Simulation summary

- rhombohedral zirconium titanium tungsten nitride (Zr<sub>2</sub>Ti<sub>2</sub>W<sub>3</sub>N<sub>7</sub>) (R3m): DFT (PBEsol) volume 10.3 Å³/atom
- MoGe2 (P6222), -0.75% biaxial strain in the (0001) plane: HSE06 hybrid DFT volume 14.7 Å³/atom [measured: unstrained MoGe2 (Pnma): volume 15.65 Å³/atom (diffraction)]
- MgBe3SeTe3 (Amm2): HSE06 hybrid DFT volume 23.7 Å³/atom
- orthorhombic ordered Ti<sub>2</sub>PdSi<sub>1.5</sub>Ge<sub>0.5</sub> (Amm2): HSE06 hybrid DFT volume 14.8 Å³/atom
- Ti4Co2AgIn4 (P2/m), +1.2% biaxial strain in the (001) plane: DFT (PBEsol) volume 17.4 Å³/atom
- Cu2HgGeSeS2Te (Cm): HSE06 hybrid DFT volume 23.1 Å³/atom
- tetragonal Ti-Nb-Cu-Al compound TiNbCu<sub>4</sub>Al<sub>2</sub> (P4/mmm), (001)-plane biaxial strain: +1%: r2SCAN meta-GGA volume 13.8 Å³/atom
- Mg2Cd5STe6 (Cm): PET-OMAD-S (machine-learned potential) volume 32.4 Å³/atom